Q: What does MACE-MPA-0+D3(BJ) (machine-learned potential) give for Sr2Ga2Si2PN5 (P1) (remark: without LO-TO splitting)?
A: The highest-frequency Γ mode without LO–TO splitting is 777 1/cm.

Q: What does r²SCAN give for GeO2 (I-4) (remark: without LO-TO splitting)?
A: The highest-frequency Γ mode without LO–TO splitting is 957 1/cm.
Experimentally, GeO2 (rutile-type, P42/mnm) has a highest zone-centre phonon of 873 cm⁻¹ (300 K, micro-Raman spectroscopy).

Q: What does rVV10 give for Al4S4SeTe (Cm) (remark: without LO-TO splitting)?
A: The highest-frequency Γ mode without LO–TO splitting is 463 1/cm.

Task: estimate the HSE06 result for Cd2Ni3Si (R-3m) (remark: without LO-TO splitting).
Answer: highest-frequency Γ mode without LO–TO splitting 367 1/cm

Q: What does PET-OMat-S (machine-learned potential) give for Al2Fe3Ga (P4/mmm) (-3.6% biaxial strain parallel to (001), zero out-of-plane strain) (remark: without LO-TO splitting)?
A: The highest-frequency Γ mode without LO–TO splitting is 376 1/cm.

Q: What does GFN1-xTB (tight binding) give for GeSi3 (I-42d) (-1.5% axial strain in the [100] direction) (remark: without LO-TO splitting)?
A: The highest-frequency Γ mode without LO–TO splitting is 442 1/cm.
In experiments on Si0.75Ge0.25 (diamond-type random alloy, Fd-3m), the highest zone-centre phonon is 502 cm⁻¹ (film, 300 K, Raman scattering).

Q: What does SevenNet-0+D3(BJ) (machine-learned potential) give for AgS2Sb (Pnma) (remark: without LO-TO splitting)?
A: The highest-frequency Γ mode without LO–TO splitting is 316 1/cm.

Q: What does HSEsol give for CaSn2Y (P4/mmm) (remark: without LO-TO splitting)?
A: The highest-frequency Γ mode without LO–TO splitting is 205 1/cm.

Task: estimate the r2SCAN+D3(BJ) result for PtS3SeTa (P3m1) (remark: without LO-TO splitting).
Answer: highest-frequency Γ mode without LO–TO splitting 360 1/cm

Q: What does PBEsol give for LiPd2Sn (Fm-3m) (remark: without LO-TO splitting)?
A: The highest-frequency Γ mode without LO–TO splitting is 358 1/cm.

Q: What does HSE06 give for O2SbY2 (I4/mmm) (remark: without LO-TO splitting)?
A: The highest-frequency Γ mode without LO–TO splitting is 550 1/cm.

Task: estimate the SevenNet-l3i5 (machine-learned potential) result for RuV (Cmmm) (remark: doubtful; without LO-TO splitting).
Answer: highest-frequency Γ mode without LO–TO splitting 222 1/cm

Q: What does PBEsol give for AuIrSn4 (P4/mmm) (remark: without LO-TO splitting)?
A: The highest-frequency Γ mode without LO–TO splitting is 174 1/cm.

Task: estimate the GFN1-xTB (tight binding) result for Ga3InP3Sb (R3m) (remark: without LO-TO splitting).
Answer: highest-frequency Γ mode without LO–TO splitting 355 1/cm

Q: What does SOGGA give for CdMgO2 (R3m) (under 4 GPa pressure) (remark: without LO-TO splitting)?
A: The highest-frequency Γ mode without LO–TO splitting is 590 1/cm.

Q: What does r²SCAN give for Li2Ba2ZrS5 (C2/m) (-0.5% biaxial strain in the (001) plane) (remark: without LO-TO splitting)?
A: The highest-frequency Γ mode without LO–TO splitting is 458 1/cm.